According to HSE06, cubic vanadium carbide has a formation energy from the elements of -0.57 eV per atom. Measurements on it find a formation enthalpy of -100.8 kJ/mol (cubic, 298 K). At the mBEEF level, trigonal TiCo2As2 (P-3m1) (remark: doubtful: it includes the strain energy of another functional's geometry) shows a formation energy from the elements of -0.47 eV per atom. At the GGA-PBEsol level, rhombohedral Nb2Mo2C3 (R-3m) (2/2 SL) shows a mean atomic volume of 11.7 Å³/atom. According to GGA-PBEsol, α-cristobalite germanium dioxide has a mean atomic volume of 14.8 Å³/atom. In experiments on GeO2 (P42/mnm), the volume is 9.26 Å³/atom (diffraction).